Ta2Ga3 intermetallic (space group P4/m) / PW91 / density of states N(E) averaged over approximately E_F ± 0.2 eV 0.476 states/eV per atom
inverse spinel Co2SnO4 (space group Imma) / PBE+U / a 6.065 angstrom / unit-cell parameter b 6.303 angstrom / unit-cell parameter c 8.775 angstrom
ThGeS (space group I4/mmm) / GGA-PBEsol / lowest Γ-point phonon frequency excluding acoustic modes (imaginary reported as negative) 72.68 cm-1
nickel silicide (NiSi2) (space group Fm-3m), +3% equibiaxial strain in (110) / GGA-PBEsol / volume per atom 13.5 Å³/atom [experimental value: unstrained NiSi2 (Fm-3m): volume = 13.17 Å³/atom (diffraction)]
tantalum germanide (TaGe) (space group Fm-3m) / GGA-PBE / volume per atom 18.2 Å³/atom
NiAg (space group R-3m), +2% biaxial strain in the (11-20) plane / SevenNet-l3i5 (machine-learned potential) / strain energy 7.203 meV per atom / mean biaxial stress (tension positive) 3.845 GPa
hafnium zirconium oxide (Hf3ZrO8) (space group Amm2) / r²SCAN (remark: doubtful: it includes the strain energy of another functional's geometry) / ΔE_f -3.75 eV per atom
Mn6RuPd intermetallic (space group P-6m2), +1.5% (0001) biaxial strain, out-of-plane dimension fixed / GGA-PBEsol / average nearest-neighbour interatomic distance 2.423 angstrom / smallest first-neighbour distance of ruthenium 2.570 angstrom / longest center-to-vertex distance in the Ru coordination polyhedron 2.600 angstrom
Ti2Nb3C2N3 (space group Amm2) / GGA-PBE / density of states N(E) averaged over approximately E_F ± 0.2 eV 0.599 states/eV per atom / degree of spin polarisation around E_F 7.51 % / largest local spin magnetic moment μ_spin 0.133 μ_B
thallium tin sulfide (Tl4SnS4) (space group P-43m) / DFT-LDA / single-crystal elastic constant C44 4.92 GPa / Poisson's ratio ν_H in the Hill approximation 0.420 / aggregate compressional wave velocity V_P 2.610 km/s / transverse elastic wave velocity in the polycrystal 0.971 km/s / Debye temperature (elastic) 108.7 K
Mn4Sn2CN (space group P-3m1) / PET-OMat-S (machine-learned potential) / single-crystal elastic constant C44 44.46 GPa
CuAl2-type CrSb2, AFM stacking of FM (110) layers / rSCAN (remark: doubtful: it includes the strain energy of another functional's geometry) / E − E(FM start) 0.74 meV per Cr atom